* DyCuCd (space group P-62m): r2SCAN free-carrier plasma frequency 4.3 eV, rms Fermi velocity 0.53 ×10⁶ m/s, spin-summed Fermi-level DOS 0.50 per eV per atom, total e–ph coupling constant 0.33, λtr 0.35, phonon energy ħω where cumulative λtr(ω) reaches λtr/2 11 meV
* Mo2C (space group P-31m): r2SCAN free-carrier plasma frequency 4.7 eV, rms Fermi velocity 0.41 ×10⁶ m/s, spin-summed Fermi-level DOS 0.64 per eV per atom, total e–ph coupling constant 1.03, λtr 1.01, phonon energy ħω where cumulative λtr(ω) reaches λtr/2 19 meV; vs experiment: Mo2C (Pbcn): electron–phonon coupling constant = 0.51 (polycrystal, by McMillan's formula, inverted McMillan formula)
* CoTbSi2 (space group Cmcm): r2SCAN ħω_p,a 5.0 eV, ωp (E ∥ b) 2.8 eV, c-axis plasma frequency 5.8 eV
* Rh6MgP4 (space group P-6m2): r2SCAN ħω_p,a 2.6 eV, c-axis plasma frequency 2.5 eV
* Pt3PrB (space group P4mm): r2SCAN free-carrier plasma frequency 3.8 eV, rms Fermi velocity 0.88 ×10⁶ m/s, spin-summed Fermi-level DOS 0.11 per eV per atom, total e–ph coupling constant 0.10, λtr 0.10, phonon energy ħω where cumulative λtr(ω) reaches λtr/2 13 meV
* BiIn2Te (space group R-3m): r2SCAN free-carrier plasma frequency 5.9 eV, rms Fermi velocity 1.04 ×10⁶ m/s, Allen–Dynes logarithmically averaged phonon energy 7.2 meV, Allen–Dynes root-mean-square phonon frequency ω2 8.7 meV, EPC constant λ × second moment of the phonon energy ⟨ω²⟩ 51 meV², phonon energy at 50% of the integrated e-ph coupling strength λ 8.8 meV
* Ti2Rh (space group I4/mmm): r2SCAN free-carrier plasma frequency 4.0 eV, rms Fermi velocity 0.49 ×10⁶ m/s, spin-summed Fermi-level DOS 0.40 per eV per atom, total e–ph coupling constant 0.16, λtr 0.15, phonon energy ħω where cumulative λtr(ω) reaches λtr/2 27 meV
* Ta2Se (space group P4/nmm): PBEsol+SOC free-carrier plasma frequency 2.3 eV, rms Fermi velocity 0.22 ×10⁶ m/s, spin-summed Fermi-level DOS 0.76 per eV per atom, total e–ph coupling constant 0.70, λtr 0.68, phonon energy ħω where cumulative λtr(ω) reaches λtr/2 13 meV; vs experiment: electron–phonon coupling constant = 0.61 (layered tetragonal, tP6, ceramic, by McMillan's formula, heat capacity with McMillan equation)
* PdBaGe3 (space group I4mm): r2SCAN free-carrier plasma frequency 5.0 eV, rms Fermi velocity 0.78 ×10⁶ m/s, spin-summed Fermi-level DOS 0.34 per eV per atom, total e–ph coupling constant 0.47, λtr 0.46, phonon energy ħω where cumulative λtr(ω) reaches λtr/2 14 meV
* Sn2Rh2Sr (space group P4/nmm): PBEsol+SOC free-carrier plasma frequency 3.6 eV, rms Fermi velocity 0.47 ×10⁶ m/s, spin-summed Fermi-level DOS 0.48 per eV per atom, total e–ph coupling constant 0.40, λtr 0.40, phonon energy ħω where cumulative λtr(ω) reaches λtr/2 8.6 meV
* Ga3Ir2Ti3 (space group P-62m): r2SCAN ħω_p,a 1.7 eV, c-axis plasma frequency 2.8 eV
* Hg2Ca (space group P6/mmm): r2SCAN ħω_p,a 4.8 eV, c-axis plasma frequency 6.0 eV
* Mo2WV (space group Fm-3m): r2SCAN free-carrier plasma frequency 7.5 eV, rms Fermi velocity 0.85 ×10⁶ m/s, spin-summed Fermi-level DOS 0.45 per eV per atom, total e–ph coupling constant 0.23, λtr 0.23, phonon energy ħω where cumulative λtr(ω) reaches λtr/2 28 meV
* Ni2Mg3Gd2 (space group Cmmm): PBEsol Drude plasma frequency for carriers of each spin separately 2.6 eV, N(EF) per spin 0.30 per eV per atom, EPC constant λ (each spin) 0.33, transport electron-phonon coupling constant for each spin channel 0.31
* In8IrLa2 (space group P4/mmm): r2SCAN ħω_p,a 5.1 eV, c-axis plasma frequency 3.1 eV
* Ni3MgSi6 (space group R-3m): r2SCAN free-carrier plasma frequency 5.3 eV, rms Fermi velocity 0.85 ×10⁶ m/s, Allen–Dynes logarithmically averaged phonon energy 27 meV, Allen–Dynes root-mean-square phonon frequency ω2 32 meV, EPC constant λ × second moment of the phonon energy ⟨ω²⟩ 270 meV², phonon energy at 50% of the integrated e-ph coupling strength λ 32 meV